Computed values

When Co2CuAl (space group Fm-3m, No. 225) is calculated with MACE-MPA-0 (machine-learned potential), the bulk modulus is 171 GPa. When Sc3AlO6 (space group R-3, No. 148) is calculated with MACE-MPA-0 (machine-learned potential), the shear modulus (Hill average) is 83.64 GPa, the Young's modulus (Hill average) is 214.9 GPa, the elastic constant C11 is 293.2 GPa, the elastic constant C12 is 98.13 GPa, the elastic constant C13 is 118.3 GPa and the elastic constant C33 is 245.5 GPa. We ran r²SCAN on B1 strontia and found that its volume is 17.3 Å³/atom. Experiment gives it a volume of 17.18 Å³/atom (diffraction). We ran r²SCAN on ZrW2AlC2 (space group P63/mmc, No. 194) and found that its formation energy is -0.40 eV/atom. We ran r²SCAN on 2H-indium(III) arsenide and found that its shear modulus (Hill average) is 28.37 GPa, its Young's modulus (Hill average) is 73.12 GPa, its elastic constant C11 is 99.01 GPa, its elastic constant C12 is 42.60 GPa, its elastic constant C13 is 30.23 GPa and its elastic constant C33 is 114.8 GPa. As measured, InAs (F-43m) has a shear modulus of 28 GPa and a Young's modulus of 74 GPa. When ordered Mg0.5Cd0.25Hg0.25S0.5Se0.5 (space group Pmm2, No. 25) (-1.5% (010) biaxial strain) is calculated with r²SCAN, the volume is 25.4 Å³/atom. When CaLaNO (space group R3m) is calculated with r²SCAN (remark: doubtful), the lattice thermal conductivity across the c axis at 300 K is 5.630 W/(m K). We ran GGA-PBEsol on SrCAs2 (space group R-3m) (remark: doubtful) and found that its mean electronic relative permittivity is 9.605 and its long-wavelength refractive index (mean over directions) is 3.099. When ordered Sc0.25In0.25Ga0.5N (space group Cm, No. 8) is calculated with GGA-PBEsol, the volume is 10.8 Å³/atom. We ran r²SCAN on V2CrFe (space group Fm-3m, No. 225) and found that its volume is 11.8 Å³/atom. When ordered CaMg0.5Cd1.5Sb2 (space group Cm, No. 8) is calculated with GGA-PBEsol, the calculated band gap is 0.32 eV. We ran GGA-PBEsol on Pt5Cu4 (space group I4/mmm, No. 139) and found that its lowest optical phonon at the zone centre (negative if imaginary) is 83.67 cm⁻¹. We ran r²SCAN on MnAgZnIn (space group P4mm, No. 99) and found that its density is 8.424 g/cm³, its mean distance to the nearest neighbour is 2.726 Å, its lattice constant a is 3.089 Å, its lattice constant c is 7.087 Å and its mean distance from the Mn site to its 13 nearest neighbours is 2.893 Å. We ran B3LYP+SOC on CdIn2GeSbAs3 (space group Cm, No. 8) (under uniaxial strain of +0.75% in the [010] direction) and found that its volume is 30.0 Å³/atom. We ran PET-OMat-S (machine-learned potential) on NaLaAuSb (space group F-43m, No. 216) and found that its formation energy is -0.76 eV/atom. When NbNiGe (space group P4/nmm, No. 129) is calculated with r²SCAN, the formation energy is -0.48 eV/atom. We ran GGA-PBEsol on Mg3Y2Lu (space group P4/mmm, No. 123) and found that its density of states within about 0.2 eV of the Fermi level is 1.242 states/eV per atom, its shear modulus (Hill average) is 21.45 GPa, its Young's modulus (Hill average) is 55.37 GPa, its elastic constant C11 is 53.97 GPa, its elastic constant C12 is 38.63 GPa and its elastic constant C13 is 39.51 GPa. We ran HSE on monoclinic Cu2SiS3 and found that its volume is 17.8 Å³/atom. We ran GGA-PBEsol on Zn2BiSbO6 (space group R-3, No. 148) and found that its elastic Debye temperature is 386.9 K. When YAgSe2 (space group P3m1, No. 156) is calculated with GGA-PBEsol, the mean electron effective mass is 0.20 m_e. We ran HSE on VWN (space group P31m) and found that its calculated band gap is 0.00 eV. We ran M08-SO on MgMnC2O6 (space group R-3, No. 148) and found that its calculated band gap is 9.20 eV. When ordered Ru3Zn2Si0.5Ge0.5 (space group C2/m, No. 12) is calculated with optB88-vdW, the density of states within about 0.4 eV of the Fermi level is 0.979 states/eV per atom. When Zr3S5Te (space group P3m1) (at 1.5 GPa) is calculated with optPBE-vdW, the density of states within about 0.2 eV of the Fermi level is 0.230 states/eV per atom.